C13: calculated and measured

α-quartz GeO2 (P3221). In the lab it is 32 GPa (single crystal, Brillouin scattering). Calculations give 23.84 GPa with DFT (PBE), 23.6 GPa with DFT (PBEsol) and 31.53 GPa with DFT-LDA.

hcp Ho. Measurements give 21 GPa (hexagonal, single crystal, 298 K) and 21.5 GPa (hcp, 300 K). Calculations give 27.3 GPa with DFT (PBEsol), 16.9 GPa with DFT (r2SCAN) and 28.7 GPa with DFT-LDA.

wurtzite BeO. Experiment gives 88.48 GPa (hexagonal, single crystal, 298 K), 88 GPa (bromellite), 88.4 GPa (bromellite, single crystal) and 88.5 GPa (at room temperature, on a single crystal). Calculations give 83.2 GPa with DFT (PBE), 91.5 GPa with PBE0 and 96.1 GPa with DFT-LDA.

scheelite-type CaMoO4 (I41/a). Experiment gives 46.6 GPa (tetragonal, single crystal, 298 K), 47 GPa (powellite, single crystal, 298 K), 48.43 GPa (single crystal) and 44.8 GPa (single crystal, 293 K). Calculations give 46 GPa with DFT (PBE), 47.2 GPa with hybrid DFT (HSE06) and 55.6 GPa with DFT-LDA.

chalcopyrite AgGaSe2. Experiment gives 52.6 GPa (inelastic neutron scattering). Calculations give 52.19 GPa with DFT (PBEsol), 57.48 GPa with DFT-LDA and 42.7 GPa with DFT (PBE).

Be (P63/mmc). Experiment gives 14 GPa (hcp, single crystal). Calculations give 10.43 GPa with DFT (PBEsol), 8.4 GPa with hybrid DFT (HSE06) and 3.59 GPa with DFT (r2SCAN).

melilite-type Ca2MgSi2O7. Experiment gives 66 GPa (295 K, piezoelectric resonance). Calculations give 51.4 GPa with DFT (PBEsol), 60.2 GPa with DFT-LDA and 45.1 GPa with DFT (PBE).

ZrSiO4 (I41/amd). In the lab it is 154.2 GPa (zircon, single crystal, 298 K). Calculations give 154.2 GPa with DFT (r2SCAN), 157 GPa with DFT-LDA and 143 GPa with DFT (PBE).